Computed values

DFT-PBEsol run on La2Cu2ZnCd [P-3m1] finished: computed band gap = 0.00 eV
r²SCAN+rVV10 run on vanadium molybdenum tantalum telluride (VMo2TaTe8) [P3m1, trigonal] finished: computed band gap = 0.00 eV
DFT-HSE06 run on Au2AgSn [R3m] finished: computed band gap = 0.00 eV
DD-RSH-CAM run on CsPbBr3 [P4/mbm], +2.4% biaxial strain in the (001) plane, other dimensions held finished: computed band gap = 3.39 eV
DFT-r2SCAN run on Lu2Cu2SrPbS6 [Amm2, orthorhombic], on the lattice of Lu2Cu2SrPbSe6 finished: computed band gap = 1.80 eV
PBEsol+DMFT run on zirconium nickel oxide (Zr3NiO) [Cmcm, orthorhombic], -3% biaxial strain in the (001) plane finished: computed band gap = 0.00 eV
MS-PBEl run on NbW2Ge2Si4 [Fmm2], -0.75% uniaxial strain along [010] finished: computed band gap = 0.00 eV
DFT-HSE06 run on gold copper arsenide (Au2CuAs) [P4/mmm, tetragonal] finished: computed band gap = 0.00 eV
DFT-HSE06 run on ilmenite-type LiNbO3 [R-3, rhombohedral], +0.75% uniaxial strain along [1-100] finished: computed band gap = 5.58 eV; vs experiment: unstrained LiNbO3 (R3c): optical gap 3.8 eV (single crystal, onset of fundamental absorption, approximate)
DFT-r2SCAN run on Zr3MnAl3Si2 [P-62m] finished: computed band gap = 0.00 eV
MS0 run on RaMnSeO6 [P312, trigonal], at 6 GPa finished: computed band gap = 1.80 eV
DD-r²SCANH run on C10H6Se2 [P-1, triclinic] finished: computed band gap = 4.07 eV
LDA (VWN) run on ruthenium germanide (Ru3Ge) [Fm-3m, cubic] finished: computed band gap = 0.00 eV
DFT-HSE06 run on MoP2 [C2/m], -2.4% uniaxial strain along [001] finished: computed band gap = 0.00 eV; vs experiment: unstrained MoP2 (orthorhombic Cmc21): band gap 0 eV (metallic, no gap)
optB88-vdW run on Cd3ZnS2Te2 [R3m], -1% biaxial strain in the (0001) plane finished: computed band gap = 0.00 eV
HISS run on Ag-In compound Ag3In5 [Cm, monoclinic] finished: computed band gap = 0.00 eV
DFT (LDA) run on Nb2SnSSe5 [P3m1, trigonal] finished: computed band gap = 0.00 eV
PBEsol+SOC run on Cr-Ru compound Cr2Ru [Fd-3m, cubic] finished: computed band gap = 0.00 eV
HSE06+D3 run on In3Al3Se2Te4 [Cm, monoclinic], -0.5% biaxial strain in the (001) plane finished: computed band gap = 1.90 eV
DFT-PBEsol run on Mo-Cr-Mn compound Mo4CrMn3 [P4/mmm, tetragonal] (remark: doubtful) finished: computed band gap = 0.00 eV
DFT-PBEsol run on cobalt nitride (Co4N) [Pm-3m, cubic], -1% uniaxial strain along [001] finished: computed band gap = 0.00 eV
evGW0@r²SCAN run on La2TaNbO8 [C2] finished: computed band gap = 5.92 eV
rev-vdW-DF2 run on strontium bismuth selenide (Sr3Bi2Se6) [R-3m, rhombohedral], +2.4% uniaxial strain along [1-100], other dimensions held finished: computed band gap = 0.55 eV
DFT-PBEsol run on Ti4CoNi3 [Cm] finished: computed band gap = 0.00 eV